With r²SCAN+D3(BJ), we obtain for WReS4 [P-1] a V/N of 18.6 Å^3/atom.

Calculations on chalcopyrite CuGaSe2 [I-42d] with PET-MAD-S 1.6 (machine-learned potential) yield a V/N of 21.9 Å^3/atom. As measured, it has a volume of 21.76 Å³/atom (293 K, diffraction).

Calculations on Pb3Sn2S3Se2 [I4mm] with PET-MAD-S 1.6 (machine-learned potential) yield a V/N of 27.3 Å^3/atom.

Calculations on ScBiSe3 [P21/m] with PET-OMAD-S (machine-learned potential) yield a V/N of 26.7 Å^3/atom.